Calculated properties

SCAN run on rutile-type CaCl₂, under 6 GPa finished: hole mass (harmonic mean over directions) = 1.810 m_e
DFT (PBEsol) run on Rh1 Zr1 (space group No. 221) finished: density = 9.344 g/cm³, mean distance to the nearest neighbour = 2.819 Å, lattice constant a = 3.255 Å, mean distance from the Zr site to its 8 nearest neighbours = 2.819 Å; vs experimental value: a = 3.295 Å (diffraction)
PET-OMAD-S+D3(BJ) (machine-learned potential) run on As2 In4 P1 Sb1 (space group No. 111) finished: elastic constant C44 = 32.98 GPa, Poisson's ratio (Hill average) = 0.314, Vickers hardness (empirical estimate) = 3.657 GPa, longitudinal speed of sound in a polycrystal = 3.985 km/s, transverse speed of sound in a polycrystal = 2.074 km/s, elastic Debye temperature = 227.3 K
PET-OMAD-S (machine-learned potential) run on Al1 C1 (space group No. 194) finished: lowest optical phonon at the zone centre (negative if imaginary) = 132.9 cm⁻¹
PBE+U run on GdSBr (space group P21/c) finished: formation energy = -2.32 eV per atom
DFT (PBEsol) run on ordered In₀.₅Ga₀.₅N (space group No. 156), -1% (0001) biaxial strain finished: lowest optical phonon at the zone centre (negative if imaginary) = 102.5 cm⁻¹
MS2 run on TaWMo3As5 (space group P3m1) finished: density of states within about 0.2 eV of the Fermi level = 0.428 states/eV per atom
GFN1-xTB (tight binding) run on ordered Sn₀.₂Si₀.₈ (space group No. 166), -1.2% (10-10) biaxial strain finished: energy relative to the unstrained cell = 3.143 meV/atom, mean in-plane stress, positive in tension = -1.758 GPa